Calculated properties

Compound  Symmetry  System  experiment  Functional  Remark  Result
Sn₂La₂Sr  P4/mbm, No. 127  -  -  DFT (r2SCAN)  -  avg. Bader vol. (Sr) 25.0 Å^3; avg. Bader vol. (La) 27.6 Å^3; avg. Bader vol. (Sn) 46.5 Å^3
MnB₂S₄O₁₆  P2₁/c, No. 14  -  -  r2SCAN+U  -  shortest S–O distance 1.42 angstrom; shortest B–O distance 1.44 angstrom; shortest Mn–O distance 2.14 angstrom
GaZnAg₂Sr  Imm2, No. 44  -  -  DFT (r2SCAN)  -  Fermi-level density of states 0.40 per eV per atom
BaNdFe2O5  P4/mmm  -  -  hybrid DFT (HSE06)  4f levels left out  theoretical E_gap 1.51 eV
ULiCsCl₅  C2/c, No. 15  -  -  hybrid DFT (HSE06)  -  theoretical minimum direct band gap 3.10 eV
MnTeSe₄  P2/m, No. 10  -  -  r2SCAN+rVV10  -  shortest Mn–Se distance 2.53 angstrom; shortest Te–Se distance 2.77 angstrom
C₁₄H₁₆  P1̄, No. 2  -  -  r2SCAN+SOC  -  spin-orbit-induced spin splitting in the valence band 0.00 meV; VB spin-splitting coefficient α 0.00 eV Å; conduction band spin-splitting energy 0.00 meV; coefficient α of the linear-in-k spin splitting in the conduction band 0.00 eV Å
C₁₇H₁₅N₃  P1̄, No. 2  -  -  r2SCAN+rVV10 shifted to the HSE06 gap  -  threshold energy for direct absorption of 1 per micrometer 3.00 eV; theoretical blueshift of the absorption onset from the bandgap 0.11 eV; threshold energy for direct absorption of 10 per micrometer 3.11 eV; coefficient of direct absorption for 589 nm light 0.00 per μm; limiting efficiency of a 0.5-micrometre-thick solar cell based on the direct absorption spectrum 3.9 %
barium hexafluorogermanate  Fm3̄m, No. 225  -  BaGeF6 (R-3m): volume = 13.63 Å³/atom (diffraction)  DFT (r2SCAN)  -  V/N 21.1 Å³ per atom
Chevrel phase Mo₆LiSe₈  R3̄, No. 148  -  -  DFT (r2SCAN)  -  electric field gradient (EFG) Vzz at lithium nuclei -0.17 ×10²¹ V/m²; electric field gradient asymmetry η at the lithium nucleus 0.00; absolute value of the nuclear quadrupole coupling constant of lithium 0.163 MHz; highest nuclear quadrupole resonance frequency of lithium 0.081 MHz; electric field gradient (EFG) Vzz at molybdenum nuclei 2.83 ×10²¹ V/m²; electric field gradient asymmetry η at the molybdenum nucleus 0.26
CuPtSc₂  P4/mmm, No. 123  -  -  DFT (r2SCAN)  -  electric field gradient (EFG) Vzz at scandium nuclei 1.56 ×10²¹ V/m²; electric field gradient asymmetry η at the scandium nucleus 0.70; absolute value of the nuclear quadrupole coupling constant of scandium 8.28 MHz; highest nuclear quadrupole resonance frequency of scandium 1.68 MHz; electric field gradient (EFG) Vzz at copper nuclei -0.88 ×10²¹ V/m²; electric field gradient asymmetry η at the copper nucleus 0.00
GaAgY  P6̄m2, No. 187  -  -  DFT (r2SCAN)  -  absorption cross section per unit volume of a small sphere in water from 400 to 700 nm 21 μm²/μm³; absorption cross section per unit volume of a small sphere in water from 700 to 1350 nm 5.6 μm²/μm³
AgYb  Pnma, No. 62  -  -  DFT (r2SCAN)  -  electric field gradient (EFG) Vzz at silver nuclei 5.02 ×10²¹ V/m²; electric field gradient asymmetry η at the silver nucleus 0.71
In2O(PO4)  P-1  -  -  hybrid DFT (HSE06)  -  theoretical E_gap 3.35 eV
InPtLa₃  P2₁/m, No. 11  -  -  DFT (r2SCAN)  -  La 5d PDOS per atom integrated over occupied states 2.2; La 5d-band center vs. EF (occupied states) -1.73 eV; La 4f PDOS per atom integrated over occupied states 0.2; La 4f-band center vs. EF (occupied states) -1.74 eV; Pt 5d PDOS per atom integrated over occupied states 8.8; Pt 5d-band center vs. EF (occupied states) -3.77 eV
Al₂Pt₂Pd  P4/mbm, No. 127  -  -  DFT (r2SCAN)  -  CIELAB lightness L* 76; a* (CIELAB colour) 7; b* (CIELAB color) 4; CIELAB chroma 8
CrAg₂F₈  P1̄, No. 2  -  -  r2SCAN shifted to the HSE06 gap  -  theoretical blueshift of the absorption onset from the bandgap 0.00 eV; threshold energy for direct absorption of 10 per micrometer 1.96 eV; coefficient of direct absorption for 589 nm light 54 per μm; limiting efficiency of a 0.5-micrometre-thick solar cell based on the direct absorption spectrum 24.1 %
Sn₂In₁₂Mg₅  C2/m, No. 12  119Sn Mössbauer spectrum  -  DFT (r2SCAN)  -  Sn isomer shift relative to CaSnO₃ or SnO₂ 2.69 mm/s; nuclear quadrupole splitting of Sn -0.27 mm/s; electric field gradient (EFG) Vzz at tin nuclei 3.21 ×10²¹ V/m²; electric field gradient asymmetry η at the tin nucleus 0.18
Sn₄Co₂La₃  C2/m, No. 12  -  -  DFT (r2SCAN)  -  Sn 5s PDOS per atom integrated over occupied states 1.4; Sn 5s-band center vs. EF (occupied states) -7.48 eV; Sn 5p PDOS per atom integrated over occupied states 2.9; Sn 5p-band center vs. EF (occupied states) -2.32 eV
Ti5Co2  C2/c  -  -  DFT (r2SCAN)  -  electric field gradient (EFG) Vzz at cobalt nuclei 1.48 ×10²¹ V/m²; electric field gradient asymmetry η at the cobalt nucleus 0.81; absolute value of the nuclear quadrupole coupling constant of cobalt 15.0 MHz; highest nuclear quadrupole resonance frequency of cobalt 2.99 MHz
In5Ga2Bi2  Cmce  -  -  r2SCAN+rVV10  -  real dielectric function ε1(633 nm) -32; absorptive part ε2 of the complex permittivity for 633 nm light 28
Y3Ga8  C2/m  -  -  DFT (r2SCAN)  -  second-order elastic constant C46 -10.5 GPa
TlK₃Cs₂I₆  C2/m, No. 12  -  -  r2SCAN+rVV10  -  Tl 6p PDOS per atom integrated over occupied states 0.9; I 5p PDOS per atom integrated over occupied states 5.7; I 5p-band center vs. VBM (occupied states) -0.84 eV
MoTa₂Ba₃O₉  P3̄m1, No. 164  -  -  r2SCAN+U  metallic, and in good metals electrons carry most of the heat  Pugh's ratio B/G 1.80; vl 6.15 km s⁻¹; transverse sound velocity 3.48 km s⁻¹; average elastic wave velocity vm 3.87 km s⁻¹; T_Debye 479 K; κ_min 1.3 W/(m K)
Ni₂Ca₃Ge₇  Cmmm, No. 65  -  -  DFT (r2SCAN)  -  width of the hyperbolic region 0.00 eV; mean imaginary part of the interband dielectric function from 800 to 2500 nm 38
C13H12N4O4  P21  -  -  r2SCAN+rVV10  -  theoretical E_gap 2.16 eV
RhNi₅Ti₂  Pbam, No. 55  -  -  DFT (r2SCAN)  -  E_f -0.51 eV/atom
V₃GaO₈  Cm, No. 8  -  -  r2SCAN+U shifted to the HSE06 gap  -  nb(589 nm) 2.78; n (λ = 589 nm, E nearly ⊥ ab) 2.96; refractive index at 589 nm for light polarized at 3° to a 3.20
PaHSeI  R3m, No. 160  -  -  r2SCAN+rVV10  -  avg. Bader vol. (Pa) 19.8 Å^3; avg. Bader vol. (H) 6.8 Å^3; avg. Bader vol. (Se) 33.2 Å^3; avg. Bader vol. (I) 38.9 Å^3
TcNaK₂O₄  I4̄, No. 82  -  -  DFT (r2SCAN)  -  absolute value of the nuclear quadrupole coupling constant of technetium 12.1 MHz; highest nuclear quadrupole resonance frequency of technetium 2.02 MHz; electric field gradient (EFG) Vzz at oxygen nuclei 6.32 ×10²¹ V/m²; electric field gradient asymmetry η at the oxygen nucleus 0.59; absolute value of the nuclear quadrupole coupling constant of oxygen 3.91 MHz; highest nuclear quadrupole resonance frequency of oxygen 1.11 MHz
Al₃Zn₂Ba  P6/mmm, No. 191  -  -  DFT (r2SCAN)  metallic, and in good metals electrons carry most of the heat  κel at room temperature from the Wiedemann–Franz relation 52 W/(m K); Pugh's ratio B/G 1.52; vl 4.93 km s⁻¹; transverse sound velocity 2.92 km s⁻¹; average elastic wave velocity vm 3.23 km s⁻¹; T_Debye 350 K; κ_min 0.79 W/(m K)
MgY₄Se₇  Cm, No. 8  -  -  r2SCAN+rVV10 shifted to the HSE06 gap  -  long-wavelength index of refraction 2.66; high-frequency dielectric constant 7.05; real refractive index (589 nm) 2.91; optical anisotropy Δn in the long-wavelength limit 0.087; birefringence (λ = 589 nm) 0.166; threshold energy for direct absorption of 1 per micrometer 2.36 eV